Computed values

Compound	Space group	System	Theory	Remark	Result	measured
ZrN	P63/mmc	under biaxial strain of -1% in the (0001) plane	r2SCAN	doubtful	average Fermi velocity 4.709 10⁵ m/s	-
3R-WS2	R3m	-	PET-OMat-S+D3(BJ) (machine-learned potential)	-	atomic volume 17.6 A^3/atom	volume = 17.74 Å³/atom (diffraction)